According to DFT-r2SCAN, Ti3Ru4Ta (Pmmm) has a mean atomic volume of 15 Å^3/atom.

According to DFT-PBEsol, Al5MoTi2 (Pmm2) has a mean atomic volume of 15 Å^3/atom.

According to HSE12+SOC, MoTi3C4 (R-3m) has a mean atomic volume of 10 Å^3/atom.

According to DFT-r2SCAN, InKCs2I4 (P2/m) has a mean atomic volume of 51 Å^3/atom.

At the DFT-PBEsol level, NiCuBa2Ge6 (Amm2) (under 2 GPa) shows a mean atomic volume of 20 Å^3/atom.

At the DFT-r2SCAN level, AgCaAsO4 (Cmcm) shows a mean atomic volume of 14 Å^3/atom.

According to PET-OMat-S (machine-learned potential), indium(I) sulfide (C2/m) has a mean atomic volume of 28 Å^3/atom.

According to DFT-HSE06, Bi3Y3La3Te2Se (Cm) (under 4 GPa) has a mean atomic volume of 30 Å^3/atom.

According to r2SCAN+SOC, Zr2P2O (C2/m) ((100) in-plane biaxial strain of -2%) has a mean atomic volume of 18 Å^3/atom.

According to r2SCAN+SOC, W7Ge (Pm-3) has a mean atomic volume of 16 Å^3/atom.

At the DFT-r2SCAN level, ordered Hf0.5Ti0.5SiS4 (I-4m2) (-0.75% strain applied along the [100] axis) shows a mean atomic volume of 20 Å^3/atom.

At the DFT (LDA) level, SrRa3O4 (Cmmm) shows a mean atomic volume of 21 Å^3/atom.

At the DFT-HSE06 level, CaMgRh2O2 (Fmmm) shows a mean atomic volume of 14 Å^3/atom.

According to rigid-ion Morse (force field), cubic CaGeO3 perovskite (Pm-3m) has a mean atomic volume of 11 Å^3/atom. Experimentally, CaGeO3 (Pnma) has a volume of 10.32 Å³/atom (diffraction).

According to PET-OMat-S (machine-learned potential), Ti2Au (I4/mcm) has a mean atomic volume of 18 Å^3/atom.

According to MACE-MPA-0 (machine-learned potential), HgSn2Pb3Te6 (C2/m) has a mean atomic volume of 33 Å^3/atom.

At the DFT-HSE06 level, TiGe3N4O2 (P1) shows a mean atomic volume of 15 Å^3/atom.

At the DFT-r2SCAN level, Pt5Ti (Cmmm) shows a mean atomic volume of 15 Å^3/atom.

At the HSE12+SOC level, GaZnNiLa (R3m) shows a mean atomic volume of 20 Å^3/atom.

At the DFT-PBEsol level, L12 Co3Ti (Pm-3m) ((110) in-plane biaxial strain of +2.4%) shows a mean atomic volume of 12 Å^3/atom. Experimentally, unstrained Co3Ti (Pm-3m) has a volume of 11.80 Å³/atom (diffraction).

According to DFT-HSE06, aluminum phosphide (P42/mnm) has a mean atomic volume of 22 Å^3/atom.

At the DFT (LDA) level, alpha-tin shows a mean atomic volume of 34 Å^3/atom. As measured, it has a volume of 34.19 Å³/atom (diffraction).

At the DFT-PBEsol level, TaSrO2 (C2/m) shows a mean atomic volume of 13 Å^3/atom.

At the GFN1-xTB (tight binding) level, AlIn2P2As (I-4m2) shows a mean atomic volume of 25 Å^3/atom.

According to DFT (LDA), AuLi2Cl (Fm-3m) has a mean atomic volume of 17 Å^3/atom.

At the DFT-r2SCAN level, InY3N (Pm-3m) ((001) in-plane biaxial strain of +1.5%) shows a mean atomic volume of 23 Å^3/atom.

At the DFT-PBEsol level, TlCu2Mg3 (P4/mmm) shows a mean atomic volume of 18 Å^3/atom.

According to PET-OMAD-S (machine-learned potential), aluminum monotelluride (Fm-3m) has a mean atomic volume of 24 Å^3/atom.

At the DFT-PBEsol level, AgYSe2 (C2/m) shows a mean atomic volume of 25 Å^3/atom.

According to r2SCAN+rVV10, Ga3B2As5 (R3m) has a mean atomic volume of 19 Å^3/atom.

At the DFT-HSE06 level, ordered La2Se0.75S2.25 (Pm) shows a mean atomic volume of 26 Å^3/atom.

According to DFT (LDA), ordered In0.5Ga0.5P0.75As0.25 (P3m1) has a mean atomic volume of 23 Å^3/atom.